Calculations on tetragonal strontium hafnate (space group I4/mcm, #140) (+0.75% uniaxial strain along [110]) with DFT (PBEsol) (remark: doubtful) yield a hole conductivity effective mass (directional harmonic mean) of 2.353 m₀.
As measured, unstrained InSe (P63/mmc) has a = 4, c = 16.62 Å (powder, X-ray diffraction). As measured, unstrained InSe (hexagonal, P63/mmc) has a density of 5.55 g/cm³. Calculations on beta-InSe (space group P63/mmc) (-2% biaxial strain in the (0001) plane) with r²SCAN+D3(BJ) yield an a of 3.941 angstrom, a cell length c of 17.18 angstrom, a crystal density of 5.572 g/cc, a mean NN distance of 2.626 angstrom, a smallest first-neighbour distance of indium of 2.626 angstrom and a longest In–X distance (X = first-shell neighbor) of 2.782 angstrom.
With r2SCAN meta-GGA, we obtain for Sc₃VIr₄ intermetallic (space group R-3m, #166) a calculated bandgap of 0.00 eV.
With TPSS, we obtain for Ni₂AuZn intermetallic (space group I4/mmm, #139) a calculated bandgap of 0.00 eV.
Calculations on CdI2-type titanium ditelluride (-3% biaxial strain in the (11-20) plane, other dimensions held) with DFT-LDA yield a density of states within about 0.2 eV of the Fermi energy of 0.496 states/eV per atom and an average Fermi velocity of 4.306 10⁵ m/s.
Calculations on Cd6S5Se (space group C222) with r²SCANh yield a calculated bandgap of 1.99 eV.
Calculations on BIn₃N₈Y₄ (space group P3m1, #156) with r2SCAN meta-GGA yield a crystal density of 5.347 g/cc, a mean NN distance of 2.096 angstrom, an a of 3.656 angstrom, a cell length c of 22.08 angstrom and a mean radius of the first coordination shell around the indium site of 2.197 angstrom.
With LAK, we obtain for Ta₂W₅ intermetallic (space group C2/m, #12) a density of states within about 0.2 eV of the Fermi energy of 0.379 states/eV per atom.
Calculations on Sc₂CoSn intermetallic (space group P4/mmm, #123) with DFT-LDA yield a formation energy of -0.53 eV atom⁻¹.
Calculations on Zn₂CdO₃ (zinc cadmium oxide) (space group Cmc2₁, #36) with DFT (PBEsol) yield a frequency of the lowest Γ-point optical mode (negative values denote imaginary frequencies) of 70.79 cm-1.
Calculations on OsTlBr6 (space group R-3m) (-0.75% uniaxial strain along [11-20]) with HSE06 hybrid DFT yield a net magnetization of 0.00 μ_B/atom.
Calculations on OSi₃Ti₄ (space group Cmmm, #65) with BLYP yield a calculated bandgap of 0.00 eV.
Calculations on Hf3Ti2Se7Te3 (space group P3m1) with vdW-DF2 yield a density of states within about 0.4 eV of the Fermi energy of 0.356 states/eV per atom.
With TPSSh, we obtain for BeSeTe₂Zn₂ (space group P3m1, #156) a calculated direct gap Eg,dir of 1.691 eV.
With DFT-LDA, we obtain for Pb₃S₄ (lead sulfide) (space group Pbam, #55) (remark: doubtful: it includes the strain energy of another functional's geometry) a formation energy of -0.39 eV atom⁻¹.
With HSE06 hybrid DFT, we obtain for K₂NaLaF₆ (potassium sodium lanthanum fluoride) (space group I4/m, #87) (remark: doubtful) a hole conductivity effective mass (directional harmonic mean) of 3.942 m₀.